* tetragonal Si₇Sn in P4̄m2, no. 115, using the GeSi₇ cell parameters: PET-OMat-S (machine-learned potential) G_Hill 49.22 GPa, Hill-averaged Young's modulus 126.8 GPa, C11 174.1 GPa, C12 49.94 GPa, C13 75.80 GPa, C33 144.9 GPa
* B2 CoTi in Pm-3m: r2SCAN+rVV10 formation enthalpy -0.43 eV per atom; vs expt.: formation enthalpy = -0.428 eV/atom (298 K, direct synthesis calorimetry)
* monoclinic AsGa₄In₂P₅ in Cm, no. 8, -1.2% strain applied along the [100] axis: PET-OMAD-S+D3(BJ) (machine-learned potential) strain energy 1.007 meV/atom, longitudinal stress in uniaxial tension (+) or compression (−) -1.222 GPa
* trigonal As₃In₆P₂Sb in P3m1, no. 156, +3% (0001) biaxial strain: r2SCAN N(E) within ~0.4 eV of EF 0.435 states/eV per atom, strain energy 12.47 meV/atom, mean in-plane normal stress in the tension-positive convention 2.723 GPa
* grattarolaite (Fe₃O₇P), -1.2% (0001) biaxial strain: PBE (remark: not the ground state) net magnetization 1.36 μ_B/atom
* CdPbS2 in R3m, on the lattice of CdHgS2: PBE lowest optical-branch frequency at the BZ center (negative for an imaginary mode) -31.21 cm^-1
* rhombohedral Br₃I₃Rb₂S in R3m, no. 160: GLLB-SC computed minimum direct energy gap 1.704 eV
* monoclinic AgCuS₂ in P2₁/c, no. 14, -1.2% (001) biaxial strain: PBE N(E) within ~0.2 eV of EF 0.397 states/eV per atom, strain energy 1.424 meV/atom, mean in-plane normal stress in the tension-positive convention -0.902 GPa